Calculated properties

SevenNet-0+D3(BJ) (machine-learned potential) predicts that GaAl2As3 (P3m1, trigonal) has a lowest optical phonon frequency at Γ (imaginary shown as negative) of 63.48 cm^-1.
In the lab, SiC (P63mc) shows an electronic permittivity of 6.56 (4-layer polytype, in the basal plane, long-wavelength limit of Cauchy fit to measured indices) and a refractive index of 2.7 (4H, 298 K). In the lab, SiC (4-layer polytype, P63mc) shows a size of the birefringence of 0.0543 (doped, at 584 nm, interference fringes in a prism). DFT-PBEsol gives 4H-SiC (P63mc) (started as P63mc (form 1)) a lowest optical phonon frequency at Γ (imaginary shown as negative) of 188.6 cm^-1, a mean electronic dielectric constant ε∞ of 7.180, a directionally averaged long-wavelength refractive index of 2.680 and a Δn (ne − no) of 0.058.